Computed values

orthorhombic CuIn2Br3 in Cmcm
functional: r2SCAN+rVV10
average volume per atom: 29.0 Å³ per atom

GdAuTl in F-43m
functional: r²SCAN
average volume per atom: 26.6 Å³ per atom

monoclinic RuOF3 in C2
functional: r²SCAN
average volume per atom: 12.3 Å³ per atom

monoclinic RbCuNi2S4 in C2/m
functional: r²SCAN
average volume per atom: 23.3 Å³ per atom

ReCoB in Pnma
functional: GGA-PBE
average volume per atom: 10.0 Å³ per atom
observed: volume = 9.94 Å³/atom (diffraction)

CeRhGe2 in Cmcm
functional: GGA-PBE
average volume per atom: 20.1 Å³ per atom

Th3Pd3As4 in I-43d
functional: r2SCAN+rVV10
average volume per atom: 21.4 Å³ per atom

trigonal Al2V2O(BO3)3 in P321
functional: GGA-PBE
average volume per atom: 11.2 Å³ per atom

CsGaSe2 in C2/c
functional: GGA-PBE
average volume per atom: 36.8 Å³ per atom

trigonal ScBe2C2 in P-3m1
functional: r²SCAN
average volume per atom: 9.1 Å³ per atom

stannite-type Cu2CdSnS4
functional: r²SCAN
average volume per atom: 21.2 Å³ per atom

monoclinic La4B3N6 in C2/m
functional: r2SCANh
average volume per atom: 15.3 Å³ per atom

monoclinic PdI2Br in C2/c
functional: r2SCAN+rVV10
average volume per atom: 30.7 Å³ per atom

trigonal LiAlSBr2 in P3m1
functional: r²SCAN
average volume per atom: 24.9 Å³ per atom

tetragonal PaGe2Si in P4/mmm
functional: r²SCAN
average volume per atom: 18.6 Å³ per atom

Na2Pb2S3 in I213
functional: r2SCAN+rVV10
average volume per atom: 24.1 Å³ per atom

trigonal Cr3Si11O16Se9 in P-3m1
functional: r²SCAN
average volume per atom: 18.4 Å³ per atom

YRuAl3 in Pm-3m
functional: r²SCAN
average volume per atom: 17.6 Å³ per atom

orthorhombic ScMn2Ga in Pmmn
functional: r²SCAN
average volume per atom: 16.0 Å³ per atom

monoclinic OsC2O2I3 in Cm
functional: r2SCAN+D3
average volume per atom: 29.0 Å³ per atom

orthorhombic Pd2Zn in Pnma
functional: r²SCAN
average volume per atom: 14.3 Å³ per atom

monoclinic Lu2Ag2CdS5 in C2/m
functional: r²SCAN
average volume per atom: 20.7 Å³ per atom

hexagonal LiMo3Te3 in P63/m
functional: r²SCAN
average volume per atom: 24.0 Å³ per atom

monoclinic K3Gd2Ir2O8 in P2
functional: r²SCAN
average volume per atom: 15.3 Å³ per atom

triclinic Bi8B27O36F9 in P1, no spin
functional: r2SCAN+rVV10
average volume per atom: 13.3 Å³ per atom

tetragonal BiOBr in P4/nmm
functional: r²SCAN
average volume per atom: 21.9 Å³ per atom
observed: volume = 20.64 Å³/atom (diffraction)

CuMnS2 in I-42d
functional: r²SCAN
average volume per atom: 18.9 Å³ per atom

Mn3Os3Si2P in P-62m
functional: r²SCAN
average volume per atom: 13.5 Å³ per atom

Mn2TiO4 in I-42d
functional: r2SCAN+U
average volume per atom: 13.7 Å³ per atom
observed: Mn2TiO4 (Fd-3m): volume = 11.67 Å³/atom (diffraction)

tetragonal CsK2VS4 in P-4
functional: r2SCAN+rVV10
average volume per atom: 30.2 Å³ per atom

rhombohedral Ni6V2O11 in R-3
functional: r2SCAN+U
average volume per atom: 11.8 Å³ per atom

monoclinic NaLiAl2S4 in Pc
functional: r2SCANh
average volume per atom: 21.5 Å³ per atom